Crystal  Space group  Case  observed  Method  Result
SnPbHg6Se6Te2  Pm  -  -  DFT (PBEsol)  density 9.396 g/cm³; mean distance to the nearest neighbour 2.867 Å; lattice constant a 7.190 Å; lattice constant b 4.136 Å; lattice constant c 13.62 Å; β of the conventional cell 99.89 °
LiYbSn  P-6m2  -  -  r2SCAN meta-GGA  density 6.893 g/cm³; mean distance to the nearest neighbour 2.942 Å; lattice constant a 4.844 Å; lattice constant c 10.62 Å; mean distance from the Sn site to its 3 nearest neighbours 2.830 Å
Ru7Co  R-3m  -  -  DFT (PBEsol)  density 11.88 g/cm³; mean distance to the nearest neighbour 2.436 Å; lattice constant a 4.207 Å; lattice constant c 20.97 Å; mean distance from the Ru site to its 8 nearest neighbours 2.639 Å
Nb3Ni2  P63/mmc  -  -  r2SCAN meta-GGA  density 7.995 g/cm³; mean distance to the nearest neighbour 2.486 Å; lattice constant a 3.801 Å; lattice constant c 13.15 Å; mean distance from the Ni site to its 8 nearest neighbours 2.553 Å
Pt4Au3Sn  I4/mmm  -  -  r2SCAN meta-GGA  density 18.58 g/cm³; mean distance to the nearest neighbour 2.807 Å; lattice constant a 4.206 Å; lattice constant c 15.05 Å; mean distance from the Au site to its 12 nearest neighbours 2.878 Å
niobium digermanide  Pnma  -  NbGe2 (CrSi2 type, P6222): density 8.2 g/cm³ (x-ray density)  r2SCAN meta-GGA  density 7.742 g/cm³; mean distance to the nearest neighbour 2.639 Å; lattice constant a 6.476 Å; lattice constant b 3.507 Å; lattice constant c 8.997 Å; mean distance from the Nb site to its 9 nearest neighbours 2.757 Å
PdAu3In6  P3m1  -  -  DFT (PBEsol)  density 10.37 g/cm³; mean distance to the nearest neighbour 2.760 Å; lattice constant a 4.360 Å; lattice constant c 13.48 Å; mean distance from the In site to its first shell of neighbours 2.979 Å
MgSn3S2Se2  R-3m  -  -  r2SCAN meta-GGA  density 5.146 g/cm³; mean distance to the nearest neighbour 2.869 Å; lattice constant a 4.074 Å; lattice constant c 40.57 Å; mean distance from the Sn site to its 6 nearest neighbours 2.960 Å
GeAsS3  C2/m  -  GeAsS3 (amorphous): density 3.07 g/cm³  r2SCAN+rVV10  density 3.543 g/cm³; mean distance to the nearest neighbour 2.287 Å; lattice constant a 13.59 Å; lattice constant b 3.534 Å; lattice constant c 9.609 Å; β of the conventional cell 98.05 °
K2PdHg2Cl8  C2/m  -  -  HSE06 hybrid DFT  density 3.786 g/cm³; mean distance to the nearest neighbour 2.467 Å; lattice constant a 11.36 Å; lattice constant b 6.916 Å; lattice constant c 10.12 Å; β of the conventional cell 106.4 °
Sb3GaN4  P3m1  -  -  r2SCAN meta-GGA  density 5.367 g/cm³; mean distance to the nearest neighbour 2.071 Å; lattice constant a 3.242 Å; lattice constant c 16.69 Å; mean distance from the Sb site to its 4 nearest neighbours 2.411 Å
C8H4N2Se2  P21/c  -  -  HSE06+D3  density 2.303 g/cm³; mean distance to the nearest neighbour 1.281 Å; lattice constant a 4.199 Å; lattice constant b 15.82 Å; lattice constant c 7.371 Å; β of the conventional cell 122.6 °
Pt2CoAl3  P4/mmm  -  -  r2SCAN meta-GGA  density 11.01 g/cm³; mean distance to the nearest neighbour 2.566 Å; lattice constant a 2.833 Å; lattice constant c 9.958 Å; mean distance from the Pt site to its 14 nearest neighbours 2.821 Å
FeSi-type ruthenium monosilicide  -  +2.4% uniaxial deformation along [110]  unstrained RuSi (cubic, T^4, P213): density 8.3 g/cm³  HSE06 hybrid DFT  density 8.252 g/cm³; mean distance to the nearest neighbour 2.368 Å; shortest distance from Si to its first shell of neighbours 2.355 Å; longest distance from Si to its first shell of neighbours 2.986 Å; mean transverse strain -0.596 %
Sn2Se3Te  R3m  -  -  rVV10  density 5.867 g/cm³; mean distance to the nearest neighbour 2.909 Å; lattice constant a 4.041 Å; lattice constant c 36.14 Å; mean distance from the Sn site to its 6 nearest neighbours 2.998 Å
LuTlSe2  R-3m  -  a = 4.066, c = 23.177 Å (powder XRD)  r2SCAN meta-GGA  density 7.941 g/cm³; mean distance to the nearest neighbour 2.948 Å; lattice constant a 4.089 Å; lattice constant c 23.28 Å; mean distance from the Lu site to its 6 nearest neighbours 2.826 Å